formula, symmetry, system, method, remark, result, measured
CdZnTe₂, "P3m1, trigonal", "(112̄0)-oriented surface, film thickness 8.8 Å", WC, -, electron affinity (EA) 3.64 eV, -
Al₅As₄Sb, "R3m, rhombohedral", -, DFT (PBEsol), -, cell length a 4.085 Å; cell length c 50.11 Å; density 3.828 g/cm³; average nearest-neighbour interatomic distance 2.477 Å; shortest nearest-neighbor distance 2.458 Å, -
Hf₆C₅N, "C2/m, monoclinic", "Zr on the Hf site (Zr_Hf) (next to 5 C and 1 N), doped with 16.7% zirconium", DFT-LDA, -, density of states within about 0.4 eV of the Fermi energy 0.154 states/eV per atom, -
YB₄, "P4/mbm, tetragonal", "(100)-oriented surface, film thickness 10.5 Å", DFT (PBE), doubtful: it includes the strain energy of another functional's geometry, surface formation energy 2.63 J m⁻², -
Cd₆ZnTe₇, "Cm, monoclinic", -, r2SCAN meta-GGA, -, heat of formation -0.56 eV/atom, -
HfZrTi₂O₈, "P2, monoclinic", "neutral antisite Hf on the Ti sublattice (Hf_Ti) (site 1 of 2), 24-atom simulation cell, with respect to the elemental phases", MACE-MPA-0 (machine-learned potential), -, ΔEf -1.14 eV, -
InGa₂PAs₂, "Imm2, orthorhombic", -, DFT-LDA, doubtful: it includes the strain energy of another functional's geometry, heat of formation -0.27 eV/atom, -
rutile-type IrO₂, -, "P on the O site (P_O), 1 out of 16", DFT (PBE), -, energy of substitution 2.15 eV, -
SnGe₄SiN₈, "C2/m, monoclinic", "neutral antisite Sn on the Ge sublattice (Sn_Ge) (4-fold site), 28-atom simulation cell, with respect to the elemental phases", DFT (PBEsol), -, ΔEf 0.73 eV, -
Bi₂Sb₂S₃TeSe₂, "Cm, monoclinic", -, r2SCAN meta-GGA, doubtful: it includes the strain energy of another functional's geometry, mixing energy relative to Bi₂Sb₂S₃Te₃ and Bi₂Sb₂S₃Se₃ in the Cm structure 6.214 meV/atom, -
Co₂NiSi₆, "I4/mmm, tetragonal", -, r2SCAN meta-GGA, -, heat of formation -0.43 eV/atom, -
Nb₂O₅, "Pbam, orthorhombic", "Sn on the Nb site (Sn_Nb), 1 out of 8", DFT (PBEsol), doubtful: the cell isn't fully relaxed, energy of substitution 6.11 eV, -
HfTiO₄, "Pmc2₁, orthorhombic", "neutral Hf self-interstitial (Hfᵢ), periodic cell with 24 atoms", LDA+U, -, total magnetic moment per cell 0.000 μ_B; maximum spin magnetic moment on a single atom 0.696 μ_B, -
Sb₂Se₂Te, -, "neutral antisite Sb on the Se sublattice (Sb_Se) in a sheet, 35-atom simulation cell, with respect to the elemental phases", DFT-LDA, doubtful: it includes the strain energy of another functional's geometry, ΔEf 1.11 eV, -
Al2PAs, R3m, -, RPBE, -, computed electronic band gap 1.46 eV, -
MoP₄, "C2/c, monoclinic", "(001)-oriented surface, film thickness 10.8 Å", DFT (PBEsol), -, surface formation energy 1.18 J m⁻², -
CSi₇, "P3m1, trigonal", -, WC, -, V/N 17.8 Å³/atom, -
Mo₂S₂SeTe, "Cm, monoclinic", -, DFT-LDA, -, computed electronic band gap 0.46 eV, -
zincblende InP, -, "(110)-oriented surface, film thickness 16.6 Å", HSE06@PBE, -, electron affinity (EA) 3.89 eV, "electron affinity = 4.4 eV ((110) face, derived from the photoelectric threshold)"
TiW₃Cu₄, "I4mm, tetragonal", -, DFT (PBE), -, density 12.33 g/cm³; average nearest-neighbour interatomic distance 2.604 Å; cell length a 4.543 Å; cell length c 11.14 Å; mean Ti–neighbor distance (14 nearest neighbors) 2.855 Å; mean W–neighbor distance (14 nearest neighbors) 2.852 Å, -
CsReN₂F₂, "C2/c, monoclinic", -, DFT (PBE), doubtful: it includes the strain energy of another functional's geometry, heat of formation -1.10 eV/atom, -
BiTaO₄, "I4₁/amd, tetragonal", "(110)-oriented surface, film thickness 5.3 Å", CHGNet 0.3.0+D3(BJ) (machine-learned potential), -, surface formation energy 0.72 J m⁻², -
MgCo₂S₄, "Fd3̄m, cubic", -, DFT (PBEsol), -, heat of formation -0.73 eV/atom, -
TiCoSi, "P6̄2m, hexagonal", "(101̄0)-oriented surface, film thickness 5.2 Å", DFT (PBE), -, average nearest-neighbour interatomic distance 2.414 Å; distance between the top and bottom atomic planes of the slab 4.263 Å; shortest nearest-neighbor distance 2.334 Å, -
alpha-ZrSi, "Pnma, orthorhombic", "(001)-oriented surface, film thickness 10.6 Å", DFT (PBEsol), -, surface formation energy 2.52 J m⁻², -
2H-SiC, "P6₃mc, hexagonal", "(101̄0)-oriented surface, 16.1 Å layer with hydrogen surface passivation", DFT-LDA, -, computed electronic band gap 2.54 eV, "bulk SiC (2H, P63mc): band gap = 3.2 eV"
WGeSi, -, "(001) film, about 12 Å thick ({101} on the underlying tetragonal axes), with Pd for the outermost Ge", DFT (PBEsol), -, work function 4.89 eV, -
monoclinic In₂Ge₂O₇, -, "(110)-oriented surface, film thickness 15.7 Å", DFT (PBEsol), -, average nearest-neighbour interatomic distance 1.839 Å; distance between the top and bottom atomic planes of the slab 15.09 Å; shortest nearest-neighbor distance 1.743 Å, -
WMoSe3Te, P3m1, "Sb substituting for Te, 1 in 4", PBE+D3(BJ), -, computed ε(lowest unoccupied) − ε(highest occupied) 0.000 eV, -
Pd, Fm-3m, "(001) surface, 3.9 Å film", WC, -, computed electronic band gap 0.00 eV, "bulk Pd (Fm-3m): band gap = 0 eV (a metal, no gap)"
WMo₇N₈, "Pmm2, orthorhombic", "Ta on the Mo site (Ta_Mo) (site 3 of 5), 1 out of 14", DFT (PBEsol), -, energy of substitution -1.19 eV, -
BaCl₂, -, "thin film exposing the (101̄0) face, about 14 Å thick, with bromine in place of the outermost chlorine", HSE06@PBE, -, electron affinity (EA) 2.08 eV, -